Computed values

cubic Mg4N2Te (space group Fd-3m)
functional: PBE
volume: 17.4 Å3/atom

cubic Fe12NiN4 (space group Im-3)
functional: r2SCAN
calculated bandgap energy: 0.00 eV

cubic TiVZnGa (space group F-43m)
functional: r2SCAN
formation energy from the elements: 0.01 eV/atom

Tl2BaSnTe4 (space group I-42m)
functional: r2SCAN+rVV10
crystal density: 6.95 g/cm³
formation energy with respect to competing phases: 0 meV/atom
cohesion energy: 3.32 eV/atom

rhombohedral Rb2KAu7 (space group R3m)
functional: r2SCAN
calculated bandgap energy: 0.00 eV

trigonal NaLiZnS2 (space group P3m1)
functional: r2SCAN+rVV10
volume: 17.9 Å3/atom

U4Rh2C3 (space group P4/mmm)
functional: PBE
maximum on-site magnetic moment: 1.65 μ_B
saturation magnetization: 0.00 T
magnitude of the spin polarisation of the Fermi-level density of states: 0.0 %
energy change from FM to the most stable non-FM ordering: -3 meV per magnetic atom

Cs2ZnBr4 (space group Pnma)
functional: HSEsol
calculated E_g^dir: 5.06 eV
crystal density: 4.10 g/cm³
formation energy with respect to competing phases: -18 meV/atom

triclinic P8Se12 (space group P-1)
functional: r2SCAN+D4
net spin moment: 0.00 μB per atom

monoclinic LiBeF3 (space group C2/c)
functional: r2SCAN0
formation energy from the elements: -3.47 eV/atom
expt.: LiBeF3 (phase not stated): formation enthalpy = -394.5 kcal/mol (298 K)

tetragonal Li5OCl3 (space group P4/nmm), nonmagnetic calculation
functional: r2SCAN
volume: 14.1 Å3/atom

cubic Ti2OsPd (space group Fm-3m)
functional: PBE
calculated bandgap energy: 0.00 eV

hexagonal NbMnGe (space group P-62m)
functional: r2SCAN
formation energy from the elements: -0.43 eV/atom

scheelite-type CaZnF4
functional: PBE
volume: 13.4 Å3/atom
expt.: volume = 13.00 Å³/atom (diffraction)

orthorhombic Li7Pt2As3 (space group Imm2)
functional: r2SCAN
formation energy from the elements: -0.69 eV/atom

cubic Pd3Bi2S2 (space group I2_13)
functional: r2SCAN
crystal density: 9.02 g/cm³
formation energy with respect to competing phases: -2 meV/atom
cohesion energy: 3.64 eV/atom
density of states at the Fermi level: 0.22 per eV per atom